DFT results

Measurements on Cd0.5Zn0.5S0.5Se0.5 (wurtzite, P63mc) find a band gap of 2.45 eV (film, 300 K, optical transmission). According to MS2, CdSSeZn (Pmm2) (+0.8% strain applied along the [001] axis) has a computed bandgap of 1.2 eV.
At the PBEsol level, HfNi2Si2 (I4/mmm) (biaxially strained by +1% in the (001) plane) shows a computed bandgap of 0.0 eV.
According to PBE, a sheet of stannic selenide has a computed bandgap of 0.8 eV.
Experimentally, In0.5Ga0.5N (alloy, wurtzite, P63mc) has a band gap of 1.75 eV (film, 295 K, optical absorption). At the HSE06@PBE level, GaInN2 (Cm) shows a computed bandgap of 1.3 eV.
According to r2SCAN, CGeO8SiSn (Imm2) has a computed bandgap of 2.8 eV.
Measurements on HfGe2 (Cmcm) find a band gap of 0 eV (a metal, no gap). According to PBEsol, hafnium digermanide (Fddd) has a computed bandgap of 0.0 eV.
At the LAK level, HfGeSi2O8 (I-4m2) (on the lattice of HfSnSi2O8) shows a computed bandgap of 1.7 eV.
When unstrained Si3N4 (amorphous) is measured, the band gap is 5.0 eV (298 K). According to PBE0@PBE, willemite-II trisilicon tetranitride (biaxially strained by -3% in the (111) plane) has a computed bandgap of 6.1 eV.
At the WC level, iron dichloride (C2/m) (+1.5% strain applied along the [010] axis) (remark: not the ground state) shows a computed bandgap of 0.0 eV.
At the PBE level, a sheet of BiGeSbTe4 (+1% equibiaxial in-plane strain) (remark: doubtful: the k-points may have missed a band edge, or a crossing of bands) shows a computed bandgap of 0.2 eV.
According to PBEsol, hafnium zirconate (Cmmm) has a computed bandgap of 3.7 eV.
According to r2SCAN, HfMoO7Sr3 (I4mm) has a computed bandgap of 0.0 eV.
As measured, RuSi (P213) has a band gap of 0.26 eV (electrical transport). According to HSE06@PBE, FeSi-type ruthenium monosilicide (remark: doubtful: the step to a band edge, which was taken from another method's bands, may not hold here) has a computed bandgap of 0.3 eV.
Measurements on MoS2Se2W (alloy, P63/mmc) find an optical gap of 1.74 eV (nanostructure, UV-Vis absorbance). At the PBE level, MoS2Se2W (P-6m2) (biaxially strained by -1.2% in the (0001) plane) shows a computed bandgap of 1.0 eV.
According to PBEsol+D3(BJ), Ba2O5Sb2 (P21/c) (ε_biax = +2% in the (001) plane, all other strains zero) has a computed bandgap of 1.7 eV.
At the HSE06 level, C2SiSn (P-4m2) (+1.6% strain along the [100] axis, no transverse cell relaxation) shows a computed bandgap of 1.9 eV.
At the PW91 level, AgGaMnPt (F-43m) shows a computed bandgap of 0.0 eV.
According to rev-vdW-DF2, HfN4TiZr2 (C2/m) (-1% strain applied along the [001] axis) has a computed bandgap of 0.0 eV.
According to HSE06@PBE, a sheet of PtSSe (+1.2% equibiaxial in-plane strain) has a computed bandgap of 2.2 eV.
At the PBE level, AsClMnPd (P3m1) (external pressure of 4 GPa) shows a computed bandgap of 0.0 eV.
According to PBE, 2H delafossite copper indium oxide has a computed bandgap of 0.3 eV.
At the GFN1-xTB (tight binding) level, C4Si3Sn (P3m1) shows a computed bandgap of 2.0 eV.
At the HSE06 level, MgZn3Se2Te2 (Pm) shows a computed bandgap of 2.0 eV.
At the SCAN level, AgIn (P3m1) (+1.6% strain applied along the [0001] axis) shows a computed bandgap of 0.0 eV.
At the rSCAN level, GeSSnTe (R3m) shows a computed bandgap of 0.3 eV.
According to AM05, Au2CdY (Fm-3m) (fixed YAu2In cell) has a computed bandgap of 0.0 eV.
According to PBE0@PBE, CsNaSe (P4/nmm) has a computed bandgap of 3.6 eV.
At the HSE06 level, GeO4Ti (Pmmm) (+2% strain applied along the [100] axis) shows a computed bandgap of 2.8 eV.
At the HSE06@PBE level, AlGaIn2O6 (P-6m2) (+1.6% strain along the [0001] axis, no transverse cell relaxation) shows a computed bandgap of 3.0 eV.
At the PBE0@PBE level, GeN4Si2 (P21/m) (shear strain of +1.5% between the [010] and [100] directions) shows a computed bandgap of 5.7 eV.
According to PBE, Ga2N7Sc5 (R-3m) (biaxially strained by +1.5% in the (0001) plane) has a computed bandgap of 0.6 eV.
According to PBE, Au7Nb (Im-3m) (fixed FeAu7 cell) has a computed bandgap of 0.0 eV.